Computed values

cubic Li6PdSn (space group Fm-3m) by r2SCAN → magnetic moment per atom 0.09 μB per atom
orthorhombic KPbVO4 (space group Ama2) by r2SCAN → shear elastic modulus 16.3 GPa, modulus of elasticity in tension 44 GPa
Zr6CdZn (space group P4/mmm) by PBEsol → heat of formation -0.09 eV atom⁻¹
orthorhombic LuSbO3 (space group Pnma) by r2SCAN → heat of formation -2.53 eV atom⁻¹
tetragonal MnPd2Ga4 (space group P42/mmc) by r2SCAN → heat of formation -0.37 eV atom⁻¹
KBiF6 (space group R-3) by PBE0 → average volume per atom 25.1 Å³/atom [experiment: KBiF6 (P-4c2): volume = 17.33 Å³/atom (diffraction)]
orthorhombic CuF2 (copper difluoride) (space group Pbca) by HSE06 → calculated minimum vertical gap between the valence and conduction bands 5.02 eV
orthorhombic LuReMn (space group Imma) by r2SCAN → max. atomic moment 3.01 μ_B, volume magnetization μ_0M 0.00 T, absolute spin polarisation at the Fermi level 0.0 %, energy gain of the FM state over the most stable alternative spin configuration -237 meV per magnetic atom
trigonal ZrNCl (zirconium chloronitride) (space group P3m1) by HSE06 → calculated minimum vertical gap between the valence and conduction bands 4.53 eV [experiment: ZrNCl (R-3m): smallest direct gap = 3.4 eV (at an unstated temperature, by optical absorption)]
trigonal WRe2C (space group P3m1) by r2SCAN → density 18.64 g/cm³, E_coh per atom 7.67 eV atom⁻¹, electronic density of states at the Fermi level N(E_F) 0.47 per eV per atom
BaIBr (space group Pnma) by PBE → heat of formation -2.06 eV atom⁻¹
Yb3Mg3Ga2Ge (space group P-62m) by r2SCAN → bulk modulus 52 GPa
rhombohedral ordered Cs0.5Rb0.5Br (space group R-3m) by PBE → average volume per atom 46.7 Å³/atom
Li4MgF6 (space group C2) by HSE06 → heat of formation -3.21 eV atom⁻¹
MnCo4Al3 (space group Im-3m) by PBE → magnetic moment per atom 0.50 μB per atom
LiMnO2 (space group P21/c) by r²SCAN+U → density 4.25 g/cm³ [experiment: LiMnO2 (orthorhombic, Pmmn): density = 4.2 g/cm³]